## orthorhombic FeSb2 (iron antimonide) [#58]
DFT-PBEsol results
crystallographic density D_x: 8.574 g cm⁻³
average distance from each atom to its closest neighbor: 2.528 Å
lattice parameter a: 5.774 Å
lattice parameter b: 6.432 Å
lattice parameter c: 3.123 Å
average of the 6 shortest interatomic distances from the Fe site: 2.543 Å
measured: density = 8.154 g/cm³ (loellingite, 298 K), a = 5.821, b = 6.51, c = 3.167 Å (marcasite, 20 K, synchrotron powder XRD, on the paper's own axes)

## Ti4MgZnS8 [F-43m]
DFT-PBEsol results
crystallographic density D_x: 3.468 g cm⁻³
average distance from each atom to its closest neighbor: 2.351 Å
lattice parameter a: 10.10 Å
average of the 6 shortest interatomic distances from the Ti site: 2.451 Å

## orthorhombic Mg3Cd2O5 (magnesium cadmium oxide) [#71]
DFT-PBE results
crystallographic density D_x: 5.565 g cm⁻³
average distance from each atom to its closest neighbor: 2.162 Å
lattice parameter a: 3.123 Å
lattice parameter b: 4.492 Å
lattice parameter c: 16.07 Å
average of the 6 shortest interatomic distances from the Cd site: 2.350 Å

## orthorhombic PbAl2HfO6 (lead aluminum hafnium oxide) [#44]
DFT-PBE results
crystallographic density D_x: 8.209 g cm⁻³
average distance from each atom to its closest neighbor: 1.980 Å
lattice parameter a: 5.449 Å
lattice parameter b: 7.524 Å
lattice parameter c: 5.286 Å
average of the 12 shortest interatomic distances from the Pb site: 2.720 Å